Simulation summary

## orthorhombic Re2TaTi (Pmmm, no. 47)
PBEsol results
polycrystalline Poisson's ratio ν (Hill average): 0.315
longitudinal acoustic velocity (polycrystalline average): 5.125 km/s
v_t (polycrystal): 2.662 km/s
elastic-constant Debye temperature T_D: 357.1 K

## cubic BaO6SrTeZn (F-43m, no. 216)
PBEsol results
polycrystalline Poisson's ratio ν (Hill average): 0.288
longitudinal acoustic velocity (polycrystalline average): 5.863 km/s
v_t (polycrystal): 3.200 km/s
elastic-constant Debye temperature T_D: 452.2 K

## cubic KTO (KTaO3) (Pm-3m, no. 221), started as Pm-3m
r2SCAN results
polycrystalline Poisson's ratio ν (Hill average): 0.236
longitudinal acoustic velocity (polycrystalline average): 7.480 km/s
v_t (polycrystal): 4.399 km/s
elastic-constant Debye temperature T_D: 621.2 K
observed: Poisson's ratio = 0.27, Debye temperature = 311 K (single crystal)

## cubic beryllia (BeO) (Pm-3n, no. 223)
LDA results
polycrystalline Poisson's ratio ν (Hill average): 0.282
longitudinal acoustic velocity (polycrystalline average): 11.04 km/s
v_t (polycrystal): 6.077 km/s
elastic-constant Debye temperature T_D: 1002 K
observed: BeO (P63mc): Poisson's ratio = 0.201 (isotropic average of measured elastic constants), longitudinal speed of sound = 11636 m/s (ceramic, 99.5% pure, density 2.86 g/cm3, goniometric acoustic velocity), transverse speed of sound = 7.41 km/s (298 K); BeO (hexagonal, P63mc): Debye temperature = 1260 K

## Ru2IrAg (Pmmm)
PBEsol results
polycrystalline Poisson's ratio ν (Hill average): 0.268
longitudinal acoustic velocity (polycrystalline average): 5.428 km/s
v_t (polycrystal): 3.057 km/s
elastic-constant Debye temperature T_D: 417.1 K

## K4AuCl3 (Pm-3m)
PBEsol results
polycrystalline Poisson's ratio ν (Hill average): 0.278
longitudinal acoustic velocity (polycrystalline average): 3.062 km/s
v_t (polycrystal): 1.698 km/s
elastic-constant Debye temperature T_D: 177.3 K

## cubic InLuZn2 (Fm-3m, no. 225)
HSE06 results
polycrystalline Poisson's ratio ν (Hill average): 0.365
longitudinal acoustic velocity (polycrystalline average): 3.137 km/s
v_t (polycrystal): 1.445 km/s
elastic-constant Debye temperature T_D: 179.0 K

## cubic aluminium niobate (AlNbO4) (F-43m, no. 216)
LDA results
polycrystalline Poisson's ratio ν (Hill average): 0.408
longitudinal acoustic velocity (polycrystalline average): 7.514 km/s
v_t (polycrystal): 2.958 km/s
elastic-constant Debye temperature T_D: 348.6 K

## trigonal AuCuGe2Sc2 (P3m1, no. 156)
PBEsol results
polycrystalline Poisson's ratio ν (Hill average): 0.269
longitudinal acoustic velocity (polycrystalline average): 4.960 km/s
v_t (polycrystal): 2.788 km/s
elastic-constant Debye temperature T_D: 358.5 K

## cubic Ag3PSe4 (P-43m, no. 215)
PBEsol results
polycrystalline Poisson's ratio ν (Hill average): 0.409
longitudinal acoustic velocity (polycrystalline average): 3.560 km/s
v_t (polycrystal): 1.395 km/s
elastic-constant Debye temperature T_D: 162.5 K

## cubic Ag3HfS4 (P-43m, no. 215)
HISS results
polycrystalline Poisson's ratio ν (Hill average): 0.311
longitudinal acoustic velocity (polycrystalline average): 2.813 km/s
v_t (polycrystal): 1.474 km/s
elastic-constant Debye temperature T_D: 159.1 K

## monoclinic HfIr2Ta (Pm, no. 6)
PBEsol results
polycrystalline Poisson's ratio ν (Hill average): 0.391
longitudinal acoustic velocity (polycrystalline average): 3.994 km/s
v_t (polycrystal): 1.687 km/s
elastic-constant Debye temperature T_D: 221.8 K

## cubic InOs2Ta (Fm-3m, no. 225)
PBEsol results
polycrystalline Poisson's ratio ν (Hill average): 0.296
longitudinal acoustic velocity (polycrystalline average): 5.005 km/s
v_t (polycrystal): 2.694 km/s
elastic-constant Debye temperature T_D: 355.6 K

## cubic CGaLa3 (Pm-3m, no. 221)
HSE03 results
polycrystalline Poisson's ratio ν (Hill average): 0.219
longitudinal acoustic velocity (polycrystalline average): 4.361 km/s
v_t (polycrystal): 2.616 km/s
elastic-constant Debye temperature T_D: 283.6 K

## Cs2NaAlBr6 (Fm-3m)
PBEsol results
polycrystalline Poisson's ratio ν (Hill average): 0.263
longitudinal acoustic velocity (polycrystalline average): 2.836 km/s
v_t (polycrystal): 1.609 km/s
elastic-constant Debye temperature T_D: 168.7 K

## cubic AsNbOs (F-43m, no. 216)
PBEsol results
polycrystalline Poisson's ratio ν (Hill average): 0.344
longitudinal acoustic velocity (polycrystalline average): 5.248 km/s
v_t (polycrystal): 2.556 km/s
elastic-constant Debye temperature T_D: 328.6 K

## orthorhombic AgPt2Zn (Pmmm, no. 47)
PBEsol results
polycrystalline Poisson's ratio ν (Hill average): 0.385
longitudinal acoustic velocity (polycrystalline average): 4.063 km/s
v_t (polycrystal): 1.758 km/s
elastic-constant Debye temperature T_D: 240.3 K

## cubic As3BiTl4 (P-43m, no. 215)
LDA results
polycrystalline Poisson's ratio ν (Hill average): 0.350
longitudinal acoustic velocity (polycrystalline average): 2.846 km/s
v_t (polycrystal): 1.368 km/s
elastic-constant Debye temperature T_D: 145.2 K

## cubic LiPbRhTi (F-43m, no. 216)
AM05 results
polycrystalline Poisson's ratio ν (Hill average): 0.334
longitudinal acoustic velocity (polycrystalline average): 4.448 km/s
v_t (polycrystal): 2.220 km/s
elastic-constant Debye temperature T_D: 294.3 K

## rock salt lithium chloride (Fm-3m, no. 225)
PBEsol results
polycrystalline Poisson's ratio ν (Hill average): 0.225
longitudinal acoustic velocity (polycrystalline average): 5.549 km/s
v_t (polycrystal): 3.308 km/s
elastic-constant Debye temperature T_D: 430.6 K
observed: Poisson's ratio = 0.248 (NaCl structure, polycrystal, 298 K, Voigt-Reuss-Hill average of single-crystal constants, from single-crystal elastic constants), longitudinal speed of sound = 5.17 km/s (rock salt, 300 K, Hill average of single-crystal constants, ultrasonic pulse), transverse speed of sound = 3.108 km/s (rock salt, 300 K, Hill average of single-crystal constants, ultrasonic pulse), Debye temperature = 420 K

## orthorhombic Mo2NbV (Imm2, no. 44)
PBEsol results
polycrystalline Poisson's ratio ν (Hill average): 0.338
longitudinal acoustic velocity (polycrystalline average): 6.149 km/s
v_t (polycrystal): 3.044 km/s
elastic-constant Debye temperature T_D: 410.5 K

## cubic AlRhTaZn (F-43m, no. 216)
PBEsol results
polycrystalline Poisson's ratio ν (Hill average): 0.403

## cubic H6KRuY (F-43m, no. 216)
PBEsol results
polycrystalline Poisson's ratio ν (Hill average): 0.283
longitudinal acoustic velocity (polycrystalline average): 5.033 km/s
v_t (polycrystal): 2.768 km/s
elastic-constant Debye temperature T_D: 420.0 K

## cubic TiZn2Zr (Fm-3m, no. 225)
HSE06 results
polycrystalline Poisson's ratio ν (Hill average): 0.293
longitudinal acoustic velocity (polycrystalline average): 5.334 km/s
v_t (polycrystal): 2.885 km/s
elastic-constant Debye temperature T_D: 373.1 K